Simulation summary

At the SevenNet-l3i5 (machine-learned potential) level, an Ir2GeSi(100) slab in P2_1 (film 4.8 angstroms in thickness) shows a surface energy of 1.02 J/m².
At the GGA-PBEsol level, ScLaAs2O8 in I-4m2 (remark: doubtful) shows a hole effective mass (harmonic mean over directions) of 1.605 m_e.
At the rev-vdW-DF2 level, a two-dimensional (2D) nanosheet of LiSbO2 in P4mm (2-layer slab) shows a cleaving energy of 0.22 J/m².
According to PET-OMAD-S+D3(BJ) (machine-learned potential), a two-dimensional (2D) nanosheet of SnGeBi4Se8 in Cm (1-layer-thick film) has a cleaving energy of 0.66 J/m².
According to WC, a SnBa2(010) slab in Pnma (film 11.1 angstroms in thickness) (remark: doubtful: it includes the strain energy of another functional's geometry) has a surface energy of 0.48 J/m².
According to PET-MAD-S 1.6 (machine-learned potential), AlNaGe in P4/nmm has an average volume per atom of 20.9 Å^3/atom. In experiments on AlNaGe (P4/nmm), the volume is 21.46 Å³/atom (diffraction).
At the r2SCAN meta-GGA level, V2NbAs in Ama2 shows an average volume per atom of 14.4 Å^3/atom.
According to r2SCAN meta-GGA, a zirconium-on-hafnium substitution (Zr(Hf)) in Ti3Hf2CN4 in R-3m (25% Zr doping) has a cell length a of 3.116 angstrom, a c of 37.78 angstrom, an average distance from the dopant site to its 6 nearest neighbors of 2.282 angstrom and a volume change per atom of 0.529 %.
At the TPSS level, TiMg2GeO6 in R3 shows a calculated max. energy gap near E_F of 3.412 eV and a calculated HOMO-LUMO energy gap ΔE_HL of 3.412 eV.
At the MACE-MPA-0 (machine-learned potential) level, CdMg4S5 in R3m (remark: without LO-TO splitting) shows a highest phonon wavenumber at q = 0 (without LO–TO splitting) of 395 1/cm.
At the MACE-MPA-0 (machine-learned potential) level, neutral antisite tin on the silicon sublattice (Sn(Si)) in SnSiO4 in Cmmm (24-atom supercell at +1% (001) epitaxial strain ({001} in tetragonal indexing), pure-element chemical potentials) shows a formation energy E_f of 3.17 eV.
At the GGA-PBEsol level, TlAlPAs in P3m1 shows an average volume per atom of 24.8 Å^3/atom.
At the DFT-LDA level, the (100) surface of Co2ZrSi2 in I4/mmm (5.6 Å film) shows a work function φ of 4.76 eV.
At the GGA-PBEsol level, neutral interstitial oxygen (O(i)) in ZrHf3O8 in Pmm2 (24-atom simulation cell) shows a largest displacement of a host atom of 0.664 angstrom.
According to r2SCAN meta-GGA, a BiYbSb(100) slab in Amm2 (film 11.4 angstroms in thickness) (remark: doubtful: it includes the strain energy of another functional's geometry) has a surface energy of 0.56 J/m².
According to r2SCAN meta-GGA, a neutral missing oxygen atom (V(O)) (next to 3 Al and 1 Cu) in Al2CuAuO4 in P-6m2 (32-atom host supercell, chemical potentials taken from the elemental phases) has a formation energy E_f of 6.05 eV.
According to PBE+D3, a SnP3(10-11) slab in R-3m (film 10.9 angstroms in thickness) has a mean density of states in a window of roughly ±0.2 eV centred on E_F of 0.217 states/eV per atom.
According to PET-OMat-S (machine-learned potential), a TiNb(100) slab in Cmmm (film 8.1 angstroms in thickness) has a surface energy of 1.74 J/m².
At the DFT-LDA level, a neutral Sn-on-Ge antisite in GeSiCSn in P3m1 (36-atom cell) shows a mean density of states in a window of roughly ±0.4 eV centred on E_F of 0.081 states/eV per atom.
According to GGA-PBEsol, a film with its surfaces parallel to the (110) planes of ZnTi (around 9 Å in thickness) has a work function φ of 4.60 eV.
According to DFT-LDA, a two-dimensional (2D) nanosheet of 2H-WSSe (4-layer slab) (remark: doubtful) has a work function φ of 3.63 eV.
At the SevenNet-0 (machine-learned potential) level, Sc2BAlN4 in P3m1 shows an average volume per atom of 11.5 Å^3/atom.
According to PBE+U, TiHfO4 in P2/c has an average volume per atom of 13.1 Å^3/atom.
According to GGA-PBEsol, Al substituting for Si (site 2 of 2) in GeSi2N4 in P21/m (1 in 8) has a cell length a of 7.808 angstrom, a b lattice parameter of 2.979 angstrom, a c of 7.824 angstrom, an average distance from the dopant site to its 4 nearest neighbors of 1.832 angstrom and a volume change per atom of 1.687 %.
At the optB88-vdW level, neutral antisite gallium on the tellurium sublattice (Ga(Te)) (site 2 of 3) in monoclinic GaTe in C2/m (Ga-rich limit, 36-atom supercell) (remark: doubtful: it includes the strain energy of another functional's geometry) shows a formation energy E_f of 0.93 eV.
At the GGA-PBE level, an arsenic-on-sulfur substitution (As(S)) in ZnS in Cmc2_1 (6.25% As doping, -1% biaxial strain in the (10-10) plane) shows a total magnetization of the cell of 0.922 μ_B and a maximum local spin moment of 0.212 μ_B.
According to GGA-PBE, InGaAsBi in R3m has a cell length a of 4.458 angstrom and a c of 21.83 angstrom.
According to GGA-PBE, InAl2GaO6 in R3 (remark: doubtful: it includes the strain energy of another functional's geometry) has a heat of formation of -2.24 eV/atom.
According to HSE06 hybrid DFT, a two-dimensional (2D) nanosheet of GaInSe2 in P3m1 (1-layer-thick film) has a calculated band gap of 2.51 eV.
According to PBEsol+D3, a Cd2MgSeTe2(11-20) slab in P3m1 (film 8.9 angstroms in thickness) (remark: doubtful: it includes the strain energy of another functional's geometry) has a surface energy of 0.49 J/m².
According to vdW-DF-cx, Ge2SnN4 in Pm (remark: doubtful) has a hole effective mass (harmonic mean over directions) of 3.734 m_e.
At the GGA-PBEsol level, Li3SbO4 in I4/mmm shows a heat of formation of -1.85 eV/atom.